Calculated properties

AlIn3S6 (space group R3, No. 146); r2SCAN meta-GGA; V/N: 21 Å3/atom
(11-20)-oriented CdP2O6N2H6 surface (space group P3, No. 143); r2SCAN+D4; surface energy per unit area: 0.7 J m⁻²
Ba2LaZr3AsO8 (space group P4/nmm); r2SCAN meta-GGA; net magnetic moment μ: 0.0 μ_B/atom
palladseite (Pd17Se15), (110) facet, slab: large; learned potential, on a structure that it relaxed and DFT didn't; MLIP adsorption energy of C (MLIP-relaxed structure, no DFT relaxation): 3.25 eV; E_ads of CH3 (MLIP energy and geometry, no DFT relaxation): 0.51 eV; MLIP-predicted ΔE_C* − ΔE_CH3* on a structure relaxed with the MLIP only: 2.74 eV
Zr2Pm2O7 (space group Ama2, No. 40); a search for hops corrected in HSE06 (with a learned potential, which alone relaxed some or all structures) (remark: here with no correction for the supercell's size); HSE06 diffusion barrier for interstitial copper along the most favourable path: 1.43 eV
(001)-oriented GaCoCe surface (space group C2/m, No. 12), nonmagnetic calculation; GGA-PBEsol; surface energy per unit area: 1.3 J m⁻²
Rh2Ag2O7 (space group Fd-3m, No. 227); SCAN; enthalpy of formation: -0.6 eV per atom
AlSi29C29N (space group Cm, No. 8); r2SCAN meta-GGA; net magnetic moment μ: 0.0 μ_B/atom
Nb4XeF22 (space group P1, No. 1); r2SCAN+rVV10; B0: 13 GPa
(110)-oriented BeHg3S4 surface (space group I-42m, No. 121); r2SCAN meta-GGA; surface energy per unit area: 0.3 J m⁻²
YRh3Si7 (space group R-3c); r2SCAN meta-GGA; calculated density: 5.97 g cm⁻³; decomposition energy ΔEd (compound minus competing phases): 5 meV per atom; cohesive energy (E_coh): 5.53 eV per atom; DOS at EF: 0.12 per eV per atom
Cs2Zr9C6Bi2Te2 (space group R-3, No. 148); GGA-PBEsol; calculated density: 6.69 g cm⁻³; decomposition energy ΔEd (compound minus competing phases): 64 meV per atom; DOS at EF: 0.48 per eV per atom
Rb2TiF6 (space group P-3m1), (0001) surface; r2SCAN+U+rVV10; surface energy per unit area: 0.3 J m⁻²
TiB (space group Cmcm); r2SCAN meta-GGA; V/N: 11 Å3/atom [measured: TiB (Pnma): volume = 10.67 Å³/atom (diffraction)]
monoclinic Y2O3 (space group C2/m); r2SCAN0; calculated min. direct gap: 6.97 eV; calculated energy gap including spin-orbit interaction: 6.75 eV; calculated density: 5.52 g cm⁻³ [measured: density = 5.41 g/cm³ (monoclinic, theoretical (X-ray) density); Y2O3 (Ia-3): band gap = 5.6 eV (approximate); Y2O3 (bixbyite, Ia-3): band gap = 5.5 eV]
CoLiP (space group P-62m, No. 189); r2SCAN+rVV10; enthalpy of formation: -0.5 eV per atom
Ti2TaAu2B4 (space group P-3m1); r2SCAN meta-GGA; net magnetic moment μ: 0.0 μ_B/atom
Be16Cu4Pt3Ge (space group I-42m, No. 121); r2SCAN meta-GGA; V/N: 9 Å3/atom
K3Au4Te4 (space group P63/mmc); r2SCAN meta-GGA; calculated density: 6.26 g cm⁻³; decomposition energy ΔEd (compound minus competing phases): 34 meV per atom; cohesive energy (E_coh): 2.92 eV per atom; DOS at EF: 0.15 per eV per atom
MgBe2P2O8 (space group R3, No. 146); HSE06 hybrid DFT; calculated bandgap energy: 7.5 eV
Rh2Ga4O9 (space group P-3c1, No. 165), zinc incorporated on the gallium sublattice; the study of a defect (r2SCAN, against HSE06's band edges, with one trapped carrier's self-interaction removed); energy of formation of the defect with the Fermi energy at the gap centre, in the growth limit that favours it: 0.14 eV
Mg7PtV16O48 (space group P-1); r2SCAN meta-GGA; net magnetic moment μ: 0.0 μ_B/atom
(101)-oriented Be16Zn4Se19 surface (space group I-4, No. 82); r2SCAN+rVV10 (remark: may be polar); surface energy per unit area: 0.9 J m⁻²
In3Zn7Mg2Li3Se2S13 (space group P1, No. 1); r2SCAN meta-GGA; B0: 56 GPa